First-principles data

- Pd1 Pt5 V4 (P4/mmm, tetragonal): HSE volume 14.1 A^3/atom
- Ag1 Cu1 In1 (P-6m2, hexagonal), at 3 GPa: GGA-PBEsol volume 16.2 A^3/atom
- Ni1 Ti3 (Pm-3n, cubic): OFR2 volume 14.6 A^3/atom
- C4 F6 (R-3m, rhombohedral), at 4.5 GPa: MACE-MPA-0+D3(BJ) (machine-learned potential) volume 11.5 A^3/atom
- Ge1 Si10 Sn1 (P3m1, trigonal): GFN1-xTB (tight binding) volume 22.8 A^3/atom
- Ti3VS3Se5 (P3m1): rev-vdW-DF2 volume 20.2 A^3/atom
- C1 Hg2 (Fm-3m, cubic): PET-MAD-S 1.6 (machine-learned potential) volume 18.2 A^3/atom
- Nb10 Pb7 (P-31m, trigonal): r²SCAN+SOC volume 21.1 A^3/atom
- Ge7 Si4 Sn3 (R3m, rhombohedral), R3m order with 29% unlike pairs: LAK volume 25.6 A^3/atom
- Al3 Rh5 (Cmmm, orthorhombic), -1% biaxial strain in the (010) plane: HSE12 volume 13.1 A^3/atom
- C9 Fe3 O9 Te2 (P-1, triclinic): rVV10 volume 16.6 A^3/atom [experimental value: volume = 17.23 Å³/atom (diffraction)]
- Co6HfTaTiSi6 (Fmm2): r²SCAN volume 12.7 A^3/atom
- TaMo2S2Se4 (P3m1): r²SCAN+D3(BJ) volume 20.6 A^3/atom
- V2MoTiN4 (P-6m2): MACE-MPA-0 (machine-learned potential) volume 9.4 A^3/atom
- As2 Br1 Cl1 H4 Hg2 (Pmm2, orthorhombic): r²SCAN+D3(BJ) volume 21.0 A^3/atom
- Cu2ZnPbS2Se2 (P1): r²SCAN volume 22.2 A^3/atom
- Ca3 N8 Na1 Ta4 (R-3m, rhombohedral), -0.75% uniaxial strain along [11-20]: r²SCAN volume 11.9 A^3/atom
- Lu2 S2 Te1 (P-3m1, trigonal): r²SCAN volume 25.2 A^3/atom
- Cs2 F5 Na1 Nb1 O1 (I4mm, tetragonal), +0.5% uniaxial strain along [110]: GGA-PBEsol volume 16.9 A^3/atom
- Cu2 Mn1 Rh5 (I4/mmm, tetragonal), +0.8% biaxial strain in the (100) plane: HSE volume 13.5 A^3/atom
- C20H14N2O8 (P-1), at 8 GPa: r²SCAN+D3(BJ) volume 7.5 A^3/atom [experimental value: C20H14N2O8 (P-1) at ambient pressure: volume = 9.84 Å³/atom (296 K, diffraction)]
- C3 Ge2 Pb5 (P3m1, trigonal): GGA-PBEsol volume 23.3 A^3/atom
- C1 Ge1 Sc6 (P2/m, monoclinic): r²SCAN volume 22.4 A^3/atom
- Mg4 O7 Zn3 (R-3m, rhombohedral), -1% biaxial strain in the (0001) plane: rigid-ion Morse (force field) volume 9.2 A^3/atom